DFT results

| crystal | symmetry | case | lab value | theory | remark | result |
|---|---|---|---|---|---|---|
| CaFeOS | Cmc21 | - | - | MACE-MPA-0 (machine-learned potential) | - | elastic-constant Debye temperature T_D 332.8 K |
| ZrRuFeSn | P-43m | - | - | PBEsol | - | polycrystalline P-wave velocity 5.886 km/s; polycrystalline transverse sound velocity 3.269 km/s; elastic-constant Debye temperature T_D 434.5 K |
| sulfurous anhydride | #41 | +0.8% uniaxial strain along [100] | SO2 (Aea2): a = 6.07, b = 5.94, c = 6.14 Å (143 K, diffraction, on the paper's own axes); unstrained SO2 (phase not stated): density 1.928 g/cm³ (82 K) | HSE06+D3 | - | unit-cell parameter a 6.148 Å; cell parameter along the b axis 5.939 Å; crystal density 1.860 g/cm3; mean nearest-neighbour distance 1.423 Å; shortest O nearest-neighbour distance 1.423 Å; longest O–X distance (X = first-shell neighbor) 1.423 Å |
| Sr3Au2Fe2O5Se2 | I4/mmm | - | - | LDA | doubtful: it includes the strain energy of another functional's geometry | enthalpy of formation -1.83 eV per atom |
| FeCoPtNi | #10 | - | Fe0.25Co0.25Ni0.25Pt0.25 (alloy, Fm-3m): saturation moment per atom 1.456 μB (50 K, isothermal magnetization curve) | r2SCAN | - | net magnetic moment μ 1.46 μB/atom |
| Hg3Ga2O6 | #167 | on the lattice of Sr3Ga2O6 | - | r2SCAN | - | calculated E_gap 1.52 eV |
| Fe6PtPd | Fm-3m | +1.5% uniaxial strain along [001] | - | mBEEF | - | volume 12.8 Å³ per atom |
| Ba3Ga2O6 | I4/mmm | at 10 GPa | - | PBEsol | - | m_e* 0.40 mₑ |